* monoclinic hafnium oxide, (001)-oriented surface, 10.6 Å film: PET-MAD-S 1.6 (machine-learned potential) surface energy γ 1.70 J m-2
* wurtzite boron phosphide in P6_3mc: LDA formation energy -0.44 eV atom⁻¹ [expt.: BP (F-43m): formation enthalpy = -115 kJ/mol (give or take 0.024, from β-rhombohedral boron and white phosphorus, at 298 K, by fluorine combustion calorimetry)]
* Fe2SiP in Pmc2_1, (010)-oriented surface, 17.7 Å film: PBE (remark: doubtful: it includes the strain energy of another functional's geometry) surface energy γ 3.42 J m-2
* MgZnGe2O6 in Pmc2_1: PBE calculated width of the largest electronic gap close to EF 2.219 eV, calculated HOMO-LUMO energy gap ΔEHL 2.219 eV
* ordered Ga0.6Al0.4As in Imm2, (100)-oriented surface, 6.1 Å film: HSE06@PBE calculated band gap 0.92 eV [expt.: Ga0.6Al0.4As (alloy, F-43m): band gap = 1.92 eV (film, 296 K, band-edge photoluminescence peak energy, composition by AES)]
* Hf2S3Te in P3m1, neutral Te vacancy, 24-atom cell: PBE+D3(BJ) average outward displacement of the defect's nearest neighbors -0.009 Å, maximum change in position of a host atom 0.065 Å
* Cs2Te3 in Cc: PBE a 8.638 Å, unit-cell edge length b 12.56 Å, cell length c 8.739 Å
* β-thorium tetrachloride, neutral V_Cl center, 30-atom cell: PBEsol M_tot per cell 1 Bohr magnetons, highest spin magnetic moment among all atomic sites 0.199 Bohr magnetons
* CuScAsCl in R3m, 2D sheet, 1 layer: optB88-vdW calculated band gap 0.00 eV
* Ir2Co in Immm, (100)-oriented surface, 4.0 Å film: PET-OMat-S (machine-learned potential) surface energy γ 2.70 J m-2
* Ta2NbSi9C12 in P31m: PBE near-Fermi-level density of states (DOS, window half-width ≈ 0.4 eV) 0.286 states/eV per atom, energy relative to the composition-weighted average of TaSi3C4 and NbSi3C4 in their P3m1 forms -0.026 meV atom⁻¹
* fcc titanium: PBE near-Fermi-level density of states (DOS, window half-width ≈ 0.2 eV) 1.617 states/eV per atom, mean Fermi velocity ⟨vF⟩ 3.598 10⁵ m/s
* hafnium germanate in P2/c: PBEsol average ε∞ 4.196, long-wavelength index of refraction (isotropic average) 2.048
* In4SeS3 in Pm: optB86b-vdW hole eff. mass (directional harmonic avg.) 0.329 m₀
* PbZnO2 in P2_1/m, (010)-oriented surface, 12.9 Å film: HSE06+D3(BJ) (remark: doubtful: the cells may differ in a second way, such as a distortion that only some of them made, so their differences needn't come from the stated change) EA 2.66 eV
* CoNiSi4 in R-3m: PBEsol volume per atom 12.6 Å3/atom